First-principles data

CoTi in Pm-3m, cubic (fixed CoFe cell) was studied in GGA-PBEsol, where its magnetic moment per atom equals 0.00 μ_B/atom.

TiAl in P-6m2, hexagonal (-1.6% isotropic strain within the (11-20) plane) was studied in PET-OMat-S (machine-learned potential), where its energy relative to the unstrained structure equals 5.230 meV per atom and its ⟨σ_∥⟩ (tension positive) equals -2.882 GPa.

A sheet of GeSb2Se2Te2 was studied in DFT-LDA (remark: doubtful: the k-points may have missed a band edge, or a crossing of bands), where its electron affinity (EA) equals 5.19 eV.

Within BLYP, anatase-type ZrO2 in I41/amd, tetragonal is found to have a static dielectric constant κ of 17.2. Experiment gives ZrO2 (phase not stated) a static permittivity of 25.

Within GGA-PBEsol, LiInPI in R3m, rhombohedral (external pressure of 2 GPa) is found to have an atomic volume of 22.9 Å^3/atom.

NbWS3Te in Pmm2 was studied in PBE+D3(BJ), where its average DOS within approximately ±0.4 eV of the Fermi level equals 0.454 states/eV per atom.

NiAs-type MoN in P63/mmc was studied in r²SCAN+rVV10, where its average DOS within approximately ±0.2 eV of the Fermi level equals 0.443 states/eV per atom and its Fermi velocity averaged over the Fermi surface equals 7.417 10⁵ m/s.

Within GGA-PBE, LiCrPBr in P3m1, trigonal ((0001) biaxial strain, ε_∥ = +4.5%, ε_⊥ = 0) is found to have a magnetic moment per atom of 0.75 μ_B/atom.

Ti5SiN8 in I-4, tetragonal (-1% uniaxial strain parallel to [100]) was studied in GGA-PBE, where its atomic volume equals 12.3 Å^3/atom.

Within GGA-PBE, kyanite (Al2SiO5) in P-1 (remark: doubtful: it includes the strain energy of another functional's geometry) is found to have an E_form of -2.84 eV/atom. In experiments on it, the formation enthalpy is -2594 kJ/mol (298 K, NIST-JANAF thermochemical tables).

alpha-Al2O3 in R-3c (at 5 GPa) was studied in DFT-LDA, where its lowest ω_opt(Γ) (< 0 if imaginary) equals 317.8 1/cm.

WCrO6 in Cmm2, orthorhombic ([010], [001] shear strain component = +1.8%) was studied in GGA-PBE (remark: doubtful), where its effective mass of electrons equals 1.02 m_e.

CdSnO3 in C2/m, monoclinic (+1.2% uniaxial strain parallel to [010]) was studied in r²SCAN, where its atomic volume equals 13.8 Å^3/atom.

rock-salt AlN (-4.5% isotropic strain within the (110) plane) was studied in r²SCAN (remark: without LO-TO splitting), where its highest phonon wavenumber at q = 0 (without LO–TO splitting) equals 652 1/cm. Experiment gives AlN (F-43m) a highest zone-centre phonon of 646 cm⁻¹ (film, infrared spectroscopic ellipsometry).

zinc-blende ZnS in F-43m, cubic was studied in rev-vdW-DF2 (remark: doubtful: it includes the strain energy of another functional's geometry), where its relative energy E_rel (reference: R3m structure) equals -2.90 meV per atom.

clinocervantite (SbO2) was studied in HSE, where its calculated smallest valence-to-conduction band gap at the same k-point equals 3.501 eV. As measured, SbO2 (Pna21) has a band gap of 3.26 eV (powder, UV-vis absorption at room temperature).